Boltzmann equation in r²SCAN+rVV10 run on tetragonal Ag₂ZnGeTe₄ in I4̄, No. 82 finished: ratio of largest to smallest principal lattice thermal conductivity at room temperature from the phonon Boltzmann equation at the r²SCAN level = 1.06, r2SCAN BTE phonon thermal conductivity κ_ph in the direction of poorest heat conduction at room temperature = 1.18 W/mK, mean fractional phonon linewidth ⟨Γ/ω⟩ at room temperature from vdW-corrected r²SCAN = 4.0 %, isotropic average of the lattice thermal conductivity tensor at room temperature (Boltzmann transport, r2SCAN meta-GGA) = 1.23 W/mK
Boltzmann equation in r²SCAN run on hübnerite (MnWO₄) (remark: without scattering by spins) finished: ratio of largest to smallest principal lattice thermal conductivity at room temperature from the phonon Boltzmann equation at the r²SCAN level = 2.15, lattice thermal conductivity along the least conductive direction at room temperature (r2SCAN) = 3.67 W/mK, isotropic average of the lattice thermal conductivity tensor at room temperature (Boltzmann transport, r2SCAN meta-GGA) = 5.57 W/mK
Boltzmann equation in r²SCAN run on monoclinic MgZn₇O₈ in Cm, No. 8 finished: ratio of largest to smallest principal lattice thermal conductivity at room temperature from the phonon Boltzmann equation at the r²SCAN level = 1.09, r2SCAN BTE phonon thermal conductivity κ_ph in the direction of poorest heat conduction at room temperature = 26.10 W/mK, ⟨Γ/ω⟩ (phonon BTE, r2SCAN, 300 K) = 0.91 %, orientationally averaged κ_lat at room temperature from r2SCAN = 27.3 W/mK
Boltzmann equation in r²SCAN run on orthorhombic Sc₂InO in Cmcm, No. 63 (remark: without scattering by electrons; metallic, and in good metals electrons carry most of the heat; the lattice part leaves out scattering by electrons, so may be too high) finished: ratio of largest to smallest principal lattice thermal conductivity at room temperature from the phonon Boltzmann equation at the r²SCAN level = 2.91, lattice thermal conductivity along the least conductive direction at room temperature (r2SCAN) = 4.74 W/mK, isotropic average of the lattice thermal conductivity tensor at room temperature (Boltzmann transport, r2SCAN meta-GGA) = 10.41 W/mK
Boltzmann equation in r²SCAN run on monoclinic Ca₂LaRuO₆ in Pc, No. 7 (remark: without scattering by spins) finished: ratio of largest to smallest principal lattice thermal conductivity at room temperature from the phonon Boltzmann equation at the r²SCAN level = 1.03, r2SCAN BTE phonon thermal conductivity κ_ph in the direction of poorest heat conduction at room temperature = 2.12 W/mK, orientationally averaged κ_lat at room temperature from r2SCAN = 2.16 W/mK
Boltzmann equation in r²SCAN+rVV10 run on chalcopyrite AgInTe₂ finished: ratio of largest to smallest principal lattice thermal conductivity at room temperature from the phonon Boltzmann equation at the r²SCAN level = 1.08, r2SCAN BTE phonon thermal conductivity κ_ph in the direction of poorest heat conduction at room temperature = 1.57 W/mK, mean fractional phonon linewidth ⟨Γ/ω⟩ at room temperature from vdW-corrected r²SCAN = 5.0 %, isotropic average of the lattice thermal conductivity tensor at room temperature (Boltzmann transport, r2SCAN meta-GGA) = 1.61 W/mK; vs observed: thermal conductivity 1.57 W/(m K) (polycrystal, 295 K, less the electrons' part, laser flash)
Boltzmann equation in r²SCAN run on rhombohedral HgGaSbTe in R3m, No. 160 (remark: without scattering by electrons) finished: ratio of largest to smallest principal lattice thermal conductivity at room temperature from the phonon Boltzmann equation at the r²SCAN level = 1.66, r2SCAN BTE phonon thermal conductivity κ_ph in the direction of poorest heat conduction at room temperature = 1.44 W/mK, orientationally averaged κ_lat at room temperature from r2SCAN = 2.07 W/mK
Boltzmann equation in r²SCAN run on Mg14CdZnO16 in P4/mmm finished: ratio of largest to smallest principal lattice thermal conductivity at room temperature from the phonon Boltzmann equation at the r²SCAN level = 1.02, r2SCAN BTE phonon thermal conductivity κ_ph in the direction of poorest heat conduction at room temperature = 15.60 W/mK, ⟨Γ/ω⟩ (phonon BTE, r2SCAN, 300 K) = 1.29 %, isotropic average of the lattice thermal conductivity tensor at room temperature (Boltzmann transport, r2SCAN meta-GGA) = 15.72 W/mK